Calculated properties

Experimentally, MgGeN2 (Pna21) has a band gap of 4.28 eV (film, optical transmittance). With HSE06, we obtain for a boron atom occupying a germanium lattice site (B_Ge) in orthorhombic MgGeN2 in Pna2_1, orthorhombic (1 out of 8) (remark: doubtful: the cell isn't fully relaxed) a calculated largest spacing between adjacent energy levels near the Fermi level of 2.788 eV, a calculated HOMO-LUMO gap of 1.272 eV, a net spin magnetization integrated over the cell of 1 μB and a maximum atom-resolved spin moment of 0.368 μB.
Calculations on In substituting for Sr (site 2 of 2) in alpha-SrSiO3 in C2/c (1 in 6) with HSE06 yield a ΔE_sub of 5.79 eV.
With r2SCAN+rVV10, we obtain for a zinc atom occupying an indium lattice site (Zn_In) in In2CuMnS4 in I-42m, tetragonal (1 out of 8) (remark: doubtful: the cells may differ in a second way, such as a distortion that only some of them made, so their differences needn't come from the stated change) a mean density of states in a window of roughly ±0.4 eV centred on E_F of 0.220 states/eV per atom, a spin polarization P close to the Fermi level of -33.11 % and a net spin magnetization integrated over the cell of 19.34 μB.
With PBEsol+DMFT, we obtain for NbCrPt14 in P-1 a long-time d-shell moment in the paramagnet (maximum over sites) of 2.822 μB and a largest equal-time local magnetic moment of any d shell of 3.268 μB.
Calculations on a hafnium atom occupying a zirconium lattice site (Hf_Zr) in ZrPdSi in Pnma, orthorhombic (1 out of 8) with PBEsol+DMFT yield a long-time d-shell moment in the paramagnet (maximum over sites) of 0.027 μB and a largest equal-time local magnetic moment of any d shell of 0.797 μB.
With HSE06, we obtain for a neutral missing calcium atom (v_Ca) in PbFCl-type CaHCl (48-atom supercell, elemental reference states) (remark: doubtful: it includes the strain energy of another functional's geometry) a formation enthalpy of 8.64 eV.
With PBEsol+DMFT, we obtain for a neutral V vacancy in Hf3VCN3 in Amm2 (32-atom cell) a long-time d-shell moment in the paramagnet (maximum over sites) of 1.696 μB and a largest equal-time local magnetic moment of any d shell of 2.320 μB.
When GeO2 (rutile, P42/mnm) is measured, the band gap is 4.68 eV. With evGW0@r2SCAN, we obtain for α-cristobalite GeO2 in P41212 a calculated largest spacing between adjacent energy levels near the Fermi level of 6.965 eV and a calculated HOMO-LUMO gap of 6.965 eV.
Calculations on Mo3MnGa2C2 in P3m1 with r2SCAN yield a length of lattice vector a of 3.024 Å, a cell length c of 12.93 Å, a density ρ of 8.211 g/cm3, a nearest-neighbor distance averaged over all atoms of 2.235 Å and a minimum atomic pair distance r_min of 2.015 Å.
With HSE06, we obtain for a (100)-oriented surface of SrCu2As2 in P4/nmm, tetragonal (8.5 Å thick film) a workfunction of 4.19 eV.
Calculations on Ag2AuGaF6 in C2/m, monoclinic with HSE06 yield a calculated largest spacing between adjacent energy levels near the Fermi level of 2.838 eV and a calculated HOMO-LUMO gap of 2.838 eV.
With r2SCAN, we obtain for a neutral missing copper atom (v_Cu) (next to 8 Cu and 4 Pd) in RhPdCu6 in P4/mmm, tetragonal (32-atom supercell, elemental reference states) a formation enthalpy of 1.16 eV.